First-principles data

PBE+D3 gives a Se(Br) center in Cs2IBr (space group I4/mmm, No. 139) (doped at 1 in 8, biaxially strained by -0.8% in the (001) plane) a calculated widest gap near the Fermi level of 3.499 eV and a calculated gap between filled and empty levels of 0.000 eV. GGA-PBEsol predicts that Pd2GeSi (100) (space group Pmn2_1, No. 31) (thickness t = 3.4 Å) has a surface energy of 1.33 J/m². GGA-PBE predicts that InGa2N3 (space group Cmc2_1, No. 36) has an electron effective mass of 0.11 electron masses. DFT-LDA predicts that the (0001) surface of 4H-Ge (space group P63/mmc) (13.1 Å film, hydrogen-capped) has an ionization energy of 4.47 eV. DFT-LDA predicts that the (001) surface of anhydrite (CaSO4) (space group Cmcm) (14.0 Å film) has an electron affinity of 1.86 eV. revPBE predicts that a slab model of the (10-10) surface of tantalum nitride (TaN) (thickness ≈ 7 Å, V substituted for the outermost Ta) has a work function of 3.73 eV. rev-vdW-DF2 gives GeBi2Te4 (space group R-3m, No. 166) a calculated band gap of 0.50 eV. In experiments on it, the band gap is 0.2 eV. DFT-LDA predicts that a slab model of the (001) surface of molybdenum disilicide (MoSi2) (thickness ≈ 8 Å, As substituted for the outermost Si) has a mean distance to the nearest neighbour of 2.595 Å, a height between the outermost atoms of 6.660 Å and a distance from a replaced site to the nearest atom of the rest of the film of 2.651 Å. HSE06@PBE predicts that the (10-10) surface of wurtzite GaN (space group P63mc) (5.6 Å film) has a calculated smallest direct gap of 3.100 eV. When bulk GaN (P63mc) is measured, the band gap is 3.4 eV (bulk). PET-OMat-S (machine-learned potential) gives Zr4CAs4 (space group I4/mmm) a lowest optical phonon at the zone centre (negative if imaginary) of 23.53 cm⁻¹. r²SCAN gives cubic Laves phase ZrZn2 a lattice constant a of 7.349 Å. As measured, it has a = 7.393 Å. ADP (force field) gives the (111) surface of Ta (space group Im-3m) (6.7 Å film) a surface energy of 3.23 J/m². When Ta (Im-3m) is measured, the mean surface energy is 2.5 J/m² (solid-vapor, at the melting point).